KCu2P [R-3m] was studied in r2SCAN, where its volume equals 24.6 Å³ per atom.

Within PBEsol, NaCo3Se6 [P-31m] is found to have a net moment of 0.00 μB per atom.

Within r2SCAN, LaNpN3 [Imma] is found to have a largest atomic moment of 1.21 μB, a magnetisation of 0.00 T and a lead of parallel spins over the best other order of -41 meV per magnetic atom.

Experimentally, NiO (Fm-3m) has a volume of 9.12 Å³/atom (diffraction). Within r²SCAN+U, NiO (nickel oxide) [R3m] is found to have a volume of 9.2 Å³ per atom.

Within r²SCAN+U, LiVSiO5 [C2] is found to have a calculated least direct gap of 2.58 eV.

KLaS2 (potassium lanthanum sulfide) [R-3m] was studied in an optimally tuned hybrid (PBE-based, with a spin-orbit correction), where its calculated excess of the least direct gap over the band gap, by the optimally tuned hybrid equals 0.31 eV.

Within r²SCAN+D4, RhTeI [C2/m] is found to have a volume of 28.2 Å³ per atom.

CaTm2O4 [Fd-3m] was studied in PBE, where its density equals 6.81 g/cm³.

LiLaPtPb [F-43m] was studied in PBE, where its energy of formation equals -0.70 eV per atom.

Within r²SCAN+rVV10, Na4Ba3Bi4 [Immm] is found to have a calculated band gap of 0.00 eV.

Within PBE, Ni2FeSn [Fm-3m] is found to have a net moment of 0.82 μB per atom.

Within PBEsol, Th2Pd2Sn [P4/mbm] is found to have a mean linear thermal expansion at 300 K in the full quasi-harmonic approximation by PBEsol of 11.0 10⁻⁶/K and a share of the other modes' expansion at 300 K that stiffening modes cancel, by PBEsol of 0.0 %.

Within r2SCAN, Mn4SnAs3 [Pmmn] is found to have a largest atomic moment of 3.76 μB, a magnetisation of 1.15 T, a size of the spin polarisation at Fermi level of 19 % and a lead of parallel spins over the best other order of 21 meV per magnetic atom.

LiLa2O2(AsO4) [C2] was studied in r2SCAN, where its density equals 5.41 g/cm³, its energy above competing phases equals 41 meV/atom and its cohesive energy equals 5.75 eV/atom.

Tl2HfI6 [Fm-3m] was studied in PBE, where its net moment equals 0.00 μB per atom.

Li4Si3O8 [I-4] was studied in r2SCAN, where its electronic permittivity by r2SCAN equals 2.56.